yttrium niobate (P2/c)
functional: RPBE
ΔE_f: -3.08 eV per atom

monazite-type bismuth phosphate (P21/c)
functional: PBEsol
ΔE_f: -1.97 eV per atom
measured: formation enthalpy -1173 kJ/mol (monoclinic)

trigonal tellurium (P3121), at 2 GPa
functional: r2SCAN+rVV10+SOC
V/N: 32.0 Å³/atom
measured: Te (P3121) at ambient pressure: volume 33.94 Å³/atom (diffraction)

HfTiCN (R3m), on the lattice of HfZrCN
functional: PBEsol
mean density of states in a window of roughly ±0.2 eV centred on E_F: 0.348 states/eV per atom
average band velocity magnitude at E_F: 5.771 10⁵ m/s

MgCdZnO3 (P3m1), +0.75% uniaxial strain along [1-100]
functional: GLLB-SC
remark: doubtful
m_h* (harmonic average over directions): 1.300 m0

Ba2ZrTiO6 (Pmm2), -1% biaxial strain in the (001) plane
functional: PBEsol
V/N: 13.7 Å³/atom

WMoS2Se2 (P-6m2), +1% biaxial strain in the (0001) plane, other dimensions held
functional: PBE+D3(BJ)
average nearest-neighbor distance ⟨d_NN⟩: 2.476 Å
minimum first-shell distance around Se: 2.529 Å
maximum first-shell Se–neighbour separation r_max: 2.529 Å

AgCuAl (C2/m), -1.5% biaxial strain in the (001) plane
functional: r2SCAN+rVV10
mean density of states in a window of roughly ±0.2 eV centred on E_F: 0.234 states/eV per atom

AlInO3 (R-3c), +2% biaxial strain in the (0001) plane
functional: PBE0@PBE
calculated smallest direct gap: 3.803 eV

ScSbSeTe2 (C2/m)
functional: PBE+D3(BJ)
average distance from the Sc site to its 6 nearest neighbors: 2.863 Å

KLaHfTiO6 (F-43m), at 3 GPa
functional: SevenNet-l3i5 (machine-learned potential)
V/N: 12.9 Å³/atom

CdPbO2, nanosheet
functional: HSE03
calculated smallest direct gap: 3.731 eV

alpha-PbO2-type SnO2 (Pbcn)
functional: MACE-MPA-0 (machine-learned potential)
modulus of rigidity (Hill average): 82.30 GPa
aggregate Young's modulus Y (VRH): 213.6 GPa
E − E_rutile: 15.34 meV/atom
measured: SnO2 (P42/mnm): shear modulus 101 GPa (single crystal, Voigt-Reuss-Hill average of ultrasonic elastic constants), Young's modulus 263 GPa (298 K)

Sn3S2Se (C2/m), C2/m order
functional: PBEsol
ΔE_f: -0.46 eV per atom

Nb3TaO8 (Cmmm)
functional: r2SCAN
ΔE_f: -2.83 eV per atom

TiMoNb3Ru5 (Pm), +3% uniaxial strain along [100]
functional: PBEsol
mean density of states in a window of roughly ±0.2 eV centred on E_F: 0.758 states/eV per atom

Mg4GeBr4 (P-43m)
functional: PBE+D3(BJ)
remark: doubtful; without LO-TO splitting
highest-frequency Γ mode without LO–TO splitting: 250 cm-1

LuNi4Sn (F-43m)
functional: PBE
mean density of states in a window of roughly ±0.2 eV centred on E_F: 0.892 states/eV per atom

Cu2CoMnO4 (I-4m2), +1% biaxial strain in the (001) plane, other dimensions held
functional: PBEsol
total magnetic moment per atom: 0.58 μ_B/atom

Ni3TeP3Cl3 (R3), -0.8% uniaxial strain along [0001]
functional: PBE+D3(BJ)
lattice constant a: 5.830 Å
lattice parameter c: 19.93 Å
density ρ: 4.272 g/cm³
average nearest-neighbor distance ⟨d_NN⟩: 2.255 Å
minimum first-shell distance around Ni: 2.121 Å
maximum first-shell Ni–neighbour separation r_max: 2.413 Å

CuPt-ordered InGaSb2 (R3m), +2.4% biaxial strain in the (0001) plane, other dimensions held
functional: PET-OMat-S (machine-learned potential)
E_strained − E_unstrained: 10.66 meV/atom
avg. in-plane stress (+ = tension): 2.020 GPa

PtNi3Al4 (P4/mmm), +0.8% biaxial strain in the (001) plane
functional: MACE-MPA-0 (machine-learned potential)
E_strained − E_unstrained: 0.478 meV/atom
avg. in-plane stress (+ = tension): 0.749 GPa

PbSrRu2O6 (Fm-3m), at 6 GPa
functional: PBEsol
lattice constant a: 7.773 Å
density ρ: 8.387 g/cm³
average nearest-neighbor distance ⟨d_NN⟩: 2.104 Å
minimum first-shell distance around Pb: 2.748 Å
maximum first-shell Pb–neighbour separation r_max: 2.748 Å
volumetric strain: -2.858 %

2H-CuInO2 (P63/mmc), +3.6% shear strain between [11-20] and [0001]
functional: PBE
calculated smallest direct gap: 0.589 eV